BiB3O6 (BiBO) (Pna21); HSE06; calculated band gap: 5.06 eV [observed: BiB3O6 (C2): band gap 4.55 eV (single crystal)]
ScTaO4 (I41/a); HSE06; calculated band gap: 5.48 eV
Te3Se (C2); HSE06; calculated band gap: 0.81 eV
Ca2ZrN2 (P-3m1); r²SCAN; calculated band gap: 0.00 eV
Bi3YGe3Se9S3 (R3c); HSE06; calculated band gap: 1.82 eV
Sn4O3S (R3); TASK; calculated band gap: 2.35 eV
VSi2 (Fddd); r²SCAN; calculated band gap: 0.00 eV [observed: VSi2 (P6222): band gap 0 eV (a metal, no gap)]
Bi6GeTe9I2 (P-3m1); HSE06 (remark: without spin-orbit coupling); calculated band gap: 0.98 eV
RuSn3In3Si2AsO8 (R3); r2SCANh; calculated band gap: 2.18 eV
ordered SnTe0.75Se0.25 (Pm); r2SCAN+rVV10; calculated band gap: 0.54 eV
ordered LiMg2In0.5Ga1.5AlTe5 (P2); HSE06; calculated band gap: 0.72 eV
WBSe3 (P-3m1); HSE06+D3; calculated band gap: 1.48 eV